According to r2SCAN, Ce$_{6}$Mg$_{23}$Ge (No. 225) has an atomic volume of 26 Å³/atom. In the lab, it shows a volume of 25.92 Å³/atom (298 K, diffraction).